Computed values

At the GGA-PBE level, β-Li₃Sb (biaxially strained by -1.2% in the (111) plane) shows a V/N of 17 Å³/atom. Experimentally, unstrained Li3Sb (Fm-3m) has a volume of 17.64 Å³/atom (diffraction).

According to CHGNet 0.3.0 (machine-learned potential), LaAgGe₂O₆ in No. 123 (at 8 gigapascals) has a V/N of 11 Å³/atom.

At the AM05+U level, Hf₂ZrTiO₈ in No. 115 (at 1.5 gigapascals) shows a V/N of 11 Å³/atom.

At the MACE-MPA-0 (machine-learned potential) level, D0a NbNi₃ shows a V/N of 12 Å³/atom. Experimentally, it has a volume of 12.32 Å³/atom (diffraction).

According to PET-OMat-S (machine-learned potential), TiNi in No. 129 has a V/N of 14 Å³/atom. Measurements on TiNi (P21/m) find a volume of 13.70 Å³/atom (diffraction).

According to optB88-vdW, Sr₂HfZrO₆ in No. 25 (remark: doubtful) has a V/N of 14 Å³/atom.

At the GGA-PBE level, Ba2SnTiSe6 in Pmm2 shows a V/N of 31 Å³/atom.

At the bond-order (force field) level, ZnTe in No. 181 (biaxially strained by +0.75% in the (0001) plane) (remark: doubtful: it relaxed to a cell whose proportions differ from the given one's by over 8%) shows a V/N of 25 Å³/atom. When unstrained ZnTe (F-43m) is measured, the volume is 28.22 Å³/atom (diffraction).

At the MACE-MPA-0 (machine-learned potential) level, SnPbS₂ in No. 123 shows a V/N of 26 Å³/atom.

According to DFT-LDA, TlCdI₃ in No. 63 has a V/N of 33 Å³/atom.

At the PET-OMat-S (machine-learned potential) level, Ti₂Nb₃C₂N₃ in No. 160 (at 6 gigapascals) shows a V/N of 10 Å³/atom.

At the r²SCAN level, Sr2NbTiO6 in I4/m shows a V/N of 13 Å³/atom.

At the MACE-MPA-0 (machine-learned potential) level, Sb in Fm-3m shows a V/N of 27 Å³/atom. Measurements on it find a volume of 24.49 Å³/atom (diffraction).

According to WC, Na in No. 229 has a V/N of 37 Å³/atom. In experiments on it, the volume is 39.49 Å³/atom (293 K, diffraction).

According to GFN1-xTB (tight binding), Ti2C in Fd-3m has a V/N of 13 Å³/atom.

According to GGA-PBE, YCo₄Ni in No. 187 has a V/N of 14 Å³/atom.